According to HISS, monoclinic FLuO3Se in P21/m, monoclinic (on the lattice of InSeO3F) has a computed energy band gap of 5.85 eV.
At the DFT-LDA level, tetragonal Al2Fe2InMn in I4/mmm, tetragonal shows a computed energy band gap of 0.00 eV.
At the HSE06 hybrid DFT level, TiPtSi in F-43m (at 6 GPa) shows a computed energy band gap of 1.65 eV.
At the HSE06 hybrid DFT level, monoclinic ordered Ga0.5Al0.5As in P2/m, monoclinic shows a computed energy band gap of 0.68 eV.
At the optPBE-vdW level, orthorhombic Au2BaMgZn in F222, orthorhombic shows a computed energy band gap of 0.00 eV.
At the r2SCAN+D4 level, tetragonal BeMgSe2 in P-4m2, tetragonal shows a computed energy band gap of 3.30 eV.
At the HSEsol level, GaPO4 in I-4 shows a computed energy band gap of 6.69 eV. As measured, GaPO4 (P3121) has a band gap of 7.1 eV.
According to optB86b-vdW, trigonal BeS4Se2Zn5 in P3m1, trigonal has a computed energy band gap of 1.76 eV.
According to DFT (PBEsol), TiCu in Pmma has a computed energy band gap of 0.00 eV.
At the RS-DDH+SOC level, tetragonal ordered Cd0.5Zn0.5S0.5Se0.5 in P-4m2, tetragonal shows a computed energy band gap of 2.09 eV. When Cd0.5Zn0.5S0.5Se0.5 (wurtzite, P63mc) is measured, the band gap is 2.45 eV (film, 300 K, optical transmission).
At the HISS+SOC level, PtIr2 in P-3m1 shows a computed energy band gap of 0.00 eV.
At the PBEsol+DMFT level, trigonal NiO8Re2 in P-3m1, trigonal shows a computed energy band gap of 3.54 eV.
According to HSEsol, MgZnSb2O7 in C2 has a computed energy band gap of 3.62 eV.
According to r2SCAN+rVV10, trigonal Hf2Se2TaTe4 in P3m1, trigonal has a computed energy band gap of 0.00 eV.
At the HSE06 hybrid DFT level, hexagonal CuLa2Si3 in P-6m2, hexagonal shows a computed energy band gap of 0.00 eV.
According to MS0, trigonal Al3As4In3Sb2 in P3m1, trigonal (at 1 GPa) has a computed energy band gap of 0.58 eV.